DFT results

With PET-OMat-S (machine-learned potential), we obtain for Ga3Al2P5 [Imm2] an average κ_L at 300 K of 35.54 W/(m K) and a Tr(κ_L)/3 at 300 K with zero isotopic mass variance of 36.40 W/(m K). Calculations on Sn3Ge5 [P-43m, No. 215] with PET-MAD-S 1.6 (machine-learned potential) (remark: metallic, and in good metals electrons carry most of the heat; the lattice part leaves out scattering by electrons, so may be too high) yield an average κ_L at 300 K of 18.66 W/(m K) and a Tr(κ_L)/3 at 300 K with zero isotopic mass variance of 19.74 W/(m K). With DFT (PBEsol), we obtain for In3Ga2As2Bi3 [R3m, No. 160] (remark: doubtful: the k-mesh, or the interpolation on it, may be too coarse; metallic, and in good metals electrons carry most of the heat; the lattice part leaves out scattering by electrons, so may be too high) an average κ_L at 300 K of 2.281 W/(m K), a basal-plane (⊥ c) lattice thermal conductivity at T = 300 K of 2.801 W/(m K), a lattice thermal conductivity parallel to c (300 K) of 1.241 W/(m K) and a Tr(κ_L)/3 at 300 K with zero isotopic mass variance of 2.285 W/(m K). With DFT (PBEsol), we obtain for Ba4TeS3 [Pm-3m, No. 221] an average κ_L at 300 K of 2.768 W/(m K) and a Tr(κ_L)/3 at 300 K with zero isotopic mass variance of 2.778 W/(m K). Calculations on Ge3As4 [P-43m] with PET-OMAD-S (machine-learned potential) yield an average κ_L at 300 K of 8.654 W/(m K) and a Tr(κ_L)/3 at 300 K with zero isotopic mass variance of 8.927 W/(m K). Calculations on CuAu-ordered CuAlSe2 [P-4m2, No. 115] with PET-OMAD-S (machine-learned potential) yield an average κ_L at 300 K of 7.150 W/(m K), a basal-plane (⊥ c) lattice thermal conductivity at T = 300 K of 7.926 W/(m K), a lattice thermal conductivity parallel to c (300 K) of 5.598 W/(m K) and a Tr(κ_L)/3 at 300 K with zero isotopic mass variance of 7.260 W/(m K). Calculations on HfZrSi2O8 [I-4] (+1.2% biaxial strain in the (001) plane) with PET-OMat-S (machine-learned potential) yield an average κ_L at 300 K of 9.703 W/(m K), a basal-plane (⊥ c) lattice thermal conductivity at T = 300 K of 11.29 W/(m K), a lattice thermal conductivity parallel to c (300 K) of 6.535 W/(m K) and a Tr(κ_L)/3 at 300 K with zero isotopic mass variance of 9.785 W/(m K). With DFT (PBEsol), we obtain for wurtzite BAs an average κ_L at 300 K of 927.1 W/(m K), a basal-plane (⊥ c) lattice thermal conductivity at T = 300 K of 989.6 W/(m K), a lattice thermal conductivity parallel to c (300 K) of 802.2 W/(m K) and a Tr(κ_L)/3 at 300 K with zero isotopic mass variance of 1052 W/(m K). Experimentally, BAs (zincblende, F-43m) has a thermal conductivity of 1180 W/(m K) (single crystal, 298 K, isotopically pure 11B, highest of many spots, time-domain thermoreflectance), a thermal conductivity of 1160 W/(m K) (single crystal, 298 K, natural boron, highest of many spots, time-domain thermoreflectance) and a thermal conductivity of 1260 W/(m K) (single crystal, 298 K, isotopically pure 10B, highest of many spots, time-domain thermoreflectance). Calculations on Sn2Ge2STe3 [R3m, No. 160] (under biaxial strain of -1.5% in the (0001) plane) with PET-OMat-S (machine-learned potential) yield an average κ_L at 300 K of 1.137 W/(m K), a basal-plane (⊥ c) lattice thermal conductivity at T = 300 K of 1.358 W/(m K), a lattice thermal conductivity parallel to c (300 K) of 0.695 W/(m K) and a Tr(κ_L)/3 at 300 K with zero isotopic mass variance of 1.146 W/(m K). Calculations on scheelite SrWO4 with PET-OMat-S (machine-learned potential) yield an average κ_L at 300 K of 2.000 W/(m K), a basal-plane (⊥ c) lattice thermal conductivity at T = 300 K of 2.095 W/(m K), a lattice thermal conductivity parallel to c (300 K) of 1.812 W/(m K) and a Tr(κ_L)/3 at 300 K with zero isotopic mass variance of 2.011 W/(m K). When it is measured, the thermal conductivity is 3 W/(m K) (single crystal, 298 K), the thermal conductivity is 3.133 W/(m K) (in the basal plane, 303.15 K, laser flash diffusivity with DSC specific heat) and the thermal conductivity is 2.948 W/(m K) (scheelite, along c). Calculations on In5AlN6 [Pmm2] with PET-OMAD-S (machine-learned potential) yield an average κ_L at 300 K of 42.83 W/(m K) and a Tr(κ_L)/3 at 300 K with zero isotopic mass variance of 43.08 W/(m K). Calculations on PtS2 [Fd-3m] with PET-OMAD-S+D3(BJ) (machine-learned potential) yield an average κ_L at 300 K of 44.46 W/(m K) and a Tr(κ_L)/3 at 300 K with zero isotopic mass variance of 45.68 W/(m K). In experiments on PtS2 (P-3m1), the thermal conductivity is 85.6 W/(m K) (film, 4 nm, in the basal plane, 295 K, optothermal Raman).